Computed values

[RPBE] Pt, neutral interstitial nitrogen, 27-atom supercell, referenced to the pure elements (remark: doubtful: it includes the strain energy of another functional's geometry): formation enthalpy = 3.05 eV
[r²SCAN] Sr2CaMoO6 (Fm-3m, no. 225) (remark: doubtful): electron band mass = 0.90 m_0
[PBEsol] RuAl2 (P4/mmm), Ga substituting for Al, 1 in 16: ΔE_sub = 0.21 eV
[LDA] zinc-blende ZnS (F-43m), (110) surface, 7.7 Å film: conduction band minimum below the vacuum level = 3.92 eV; vs experiment: electron affinity = 3.8 eV ((110) face, photoemission ionisation energy minus band gap)
[PBE] RuCo3Si4 (R3, no. 146), platinum substituting for cobalt, substitution level 1/12: length of lattice vector a = 6.426 Å, c = 7.897 Å, mean distance between the dopant and its 13 nearest neighbours = 2.663 Å, volume change per atom = 1.747 %
[LDA] Ge7C (P3m1, no. 156), neutral vacancy on the germanium sublattice (site 7 of 7), 32-atom supercell: electronic density of states near the Fermi level (within about 0.4 eV) = 0.242 states/eV per atom
[PBE] Ag3AsO4 (P-43n, no. 218), germanium substituting for arsenic, substitution level 1/4: length of lattice vector a = 6.202 Å, mean distance between the dopant and its 4 nearest neighbours = 1.794 Å, volume change per atom = -1.405 %
[PET-OMat-S (machine-learned potential)] L10 CuNi, (110)-oriented surface, 5.2 Å thick layer: surface energy σ = 2.05 J/m^2
[LDA] Janus SnSSe, ultrathin sheet, 3-layer slab: calculated bandgap energy = 0.66 eV; vs experiment: SnSSe (alloy, P-3m1): band gap = 1.59 eV (nanostructure, diffuse reflectance)
[SevenNet-l3i5+D3(BJ) (machine-learned potential)] GaP, neutral vacancy on the phosphorus sublattice, Ga-rich environment, 32 atoms per supercell: formation enthalpy = 1.92 eV
[PBEsol] Al3InN4 (Cm, no. 8), (010)-oriented surface, 4.8 Å thick layer: E_vac − E_VBM = 5.30 eV
[PBEsol] YScInN3 (Imm2, no. 44), (010)-oriented surface, 7.1 Å thick layer: conduction band minimum below the vacuum level = 2.66 eV